Formula & Symmetry & Theory & Remark & Formation energy [eV per atom] & lab value \\
\hline
ordered Sc0.5Al0.5N & Pna21 & DFT-PBEsol & - & -1.59 & - \\
Pb3HfSn2S9 & Cmmm & DFT-r2SCAN & - & -0.55 & - \\
W2Mo2Se3Te5 & P3m1 & optB88-vdW & doubtful: it includes the strain energy of another functional's geometry & -0.23 & - \\
VTi3Si3Ge & Pm & PET-OMAD-S (machine-learned potential) & - & -0.52 & - \\
InGaSeTe & Cm & DFT (LDA) & doubtful: it includes the strain energy of another functional's geometry & -0.39 & - \\
MgCd2ZnO4 & Amm2 & DFT-PBEsol & - & -1.51 & - \\
tetragonal perovskite SrZrO3 & - & SevenNet-0 (machine-learned potential) & - & -3.26 & SrZrO3 (Pnma): formation enthalpy = -1767.3 kJ/mol (298 K) \\
YAl2GaN4 & I4/mmm & PET-OMAD-S (machine-learned potential) & - & -0.94 & - \\
Hg2FI & I4mm & SevenNet-0 (machine-learned potential) & - & -0.74 & - \\
Ba2GaTaO6 & Fm-3m & DFT (LDA) & doubtful: it includes the strain energy of another functional's geometry & -3.23 & - \\
Sr2YCo13B2 & P6/mmm & DFT-PBE & - & -0.02 & - \\
Nb2Se5 & Pbam & MACE-MPA-0 (machine-learned potential) & - & -0.43 & - \\
Al2AsPO8 & I-4 & DFT-PBEsol & - & -2.29 & - \\
Ca2TiRuO6 & P4/mmm & MACE-MPA-0 (machine-learned potential) & - & -2.53 & - \\
ZnB12C2 & R-3m & PET-OMAD-S (machine-learned potential) & - & 0.03 & - \\
InGaAl2N4 & P-42m & DFT-r2SCAN & - & -0.93 & - \\
YHf2TaO8 & I-4 & MACE-MPA-0 (machine-learned potential) & - & -3.51 & - \\
Zn5S4Se & R3m & DFT-PBEsol & - & -0.78 & - \\
AgCoAl & R3m & SevenNet-l3i5 (machine-learned potential) & - & 0.06 & - \\
Cu2FeH6 & Fm-3m & DFT-PBEsol & - & 0.23 & - \\
MnP-type IrSi & Pnma & DFT-r2SCAN & doubtful: it includes the strain energy of another functional's geometry & -0.73 & formation enthalpy = -127.6 kJ/mol, or -0.6612 eV/atom (powder, high-temperature mixing calorimetry) \\
GaSb & Fm-3m & RPBE & - & 0.05 & GaSb (F-43m): formation enthalpy = -41.8 kJ/mol, or -0.217 eV/atom (298 K) \\
Zn4ZrP2Bi2 & P4/mmm & DFT (LDA) & - & -0.02 & - \\
In2Ga2P3As & Pmm2 & SCAN & doubtful: it includes the strain energy of another functional's geometry & -0.35 & - \\